Q: What does PBEsol give for CeAgOS (space group P4/nmm)?
A: The density is 7.205 g/cm³, the mean distance to the nearest neighbour is 2.495 Å, the lattice constant a is 3.921 Å, the lattice constant c is 8.877 Å and the mean distance from Ag to its 4 nearest neighbours is 2.672 Å.

Task: estimate the PBEsol+SOC result for YSc2Pd3 (space group P4/mmm).
Answer: computed band gap 0.0 eV

Experimentally, LuNbO4 (C2/c) has a = 6.981, b = 10.827, c = 5.041 Å (single crystal, single-crystal X-ray diffraction, on the paper's own axes).
Task: estimate the HSE06 result for fergusonite lutetium niobate (space group C2/c).
Answer: density 7.699 g/cm³, mean distance to the nearest neighbour 1.938 Å, lattice constant a 6.990 Å, lattice constant b 10.87 Å, lattice constant c 5.044 Å and β of the conventional cell 131.7 °

Task: estimate the r2SCAN result for TiTaRe2Mo2 (space group Imm2) (1 + 1 superlattice).
Answer: computed band gap 0.0 eV

Q: What does rev-vdW-DF2 give for NbSeS (space group R-3m) (2 + 2 superlattice)?
A: The volume is 21 Å³ per atom.

Q: What does vdW-DF3-opt1 give for WIr2 (space group C2/m)?
A: The computed band gap is 0.0 eV.

Task: estimate the BLYP+D3 result for ordered Ba3Sn0.5Ge0.5O (space group Pmma) (2 + 2 superlattice).
Answer: computed band gap 0.0 eV

Q: What does PBEsol give for KAu2P (space group I-42d)?
A: The electron effective mass is 0.11 electron masses.

Task: estimate the LDA result for Fe6AlCd (space group Pm-3) (1 + 1 superlattice).
Answer: volume 12 Å³ per atom

Q: What does OFR2 give for NbCrN (space group P4/nmm)?
A: The density of states within about 0.4 eV of the Fermi level is 0.383 states/eV per atom.

Task: estimate the r2SCAN+D3(BJ) result for Zr2TiSnS2Se6 (space group Cm) (1 + 1 superlattice).
Answer: formation energy -1.2 eV per atom

Task: estimate the PBEsol result for CsZnAs (space group P63/mmc).
Answer: lattice constant a 4.230 Å, lattice constant c 11.57 Å, density 5.060 g/cm³, mean distance to the nearest neighbour 2.890 Å and mean distance from As to its 3 nearest neighbours 2.442 Å

Task: estimate the HSE06 result for TiCoGe (space group Pnma).
Answer: volume 13 Å³ per atom

Q: What does HSE06 give for BaSrSe4Te2 (space group P-4) (1 + 1 superlattice)?
A: The volume is 29 Å³ per atom.

Task: estimate the PBEsol result for purple gold (AuAl2).
Answer: density of states within about 0.4 eV of the Fermi level 0.299 states/eV per atom, shear modulus (Hill average) 41.93 GPa, Young's modulus (Hill average) 112.2 GPa, elastic constant C11 154.6 GPa, elastic constant C12 95.72 GPa and elastic constant C44 53.13 GPa

Q: What does r2SCAN give for Au4In4BiSb (space group P-3m1) (1 + 1 superlattice)?
A: The formation energy is -0.1 eV per atom.

Task: estimate the PET-OMat-S (machine-learned potential) result for Co2GaGe (space group Fm-3m).
Answer: longitudinal speed of sound in a polycrystal 4.974 km/s, transverse speed of sound in a polycrystal 2.307 km/s and elastic Debye temperature 335.9 K

Task: estimate the r2SCAN result for Ni4CuAgPb2 (space group Pmm2) (1 + 1 superlattice).
Answer: density 11.73 g/cm³, mean distance to the nearest neighbour 2.605 Å, lattice constant a 4.364 Å, lattice constant b 6.023 Å, lattice constant c 4.417 Å and mean distance from Cu to its 12 nearest neighbours 2.738 Å

Q: What does PBEsol give for Ti2Nb2MoCo3 (space group P4/mmm) (4 + 4 superlattice)?
A: The volume is 14 Å³ per atom.

Task: estimate the SevenNet-l3i5 (machine-learned potential) result for MoPt2Co (space group Cmcm).
Answer: volume 14 Å³ per atom

Q: What does r2SCAN give for LaNiSnSi (space group Cmcm)?
A: The formation energy is -0.8 eV per atom.

Task: estimate the PBEsol result for HoTiGe (space group P4/nmm).
Answer: magnetic moment 1.2 μB per atom

Task: estimate the PBEsol result for Fe3Pd4Ni (space group I4/mmm).
Answer: magnetic moment 1.4 μB per atom

Q: What does PET-MAD-S 1.6 (machine-learned potential) give for ordered V2CSn0.5Ge0.5 (space group P-6m2) (1 + 1 superlattice)?
A: The shear modulus (Hill average) is 87.73 GPa, the Young's modulus (Hill average) is 219.6 GPa, the highest zone-centre vibration of the computed cell is 639.7 cm⁻¹, the Poisson's ratio (Hill average) is 0.252, the longitudinal speed of sound in a polycrystal is 6.174 km/s and the transverse speed of sound in a polycrystal is 3.558 km/s.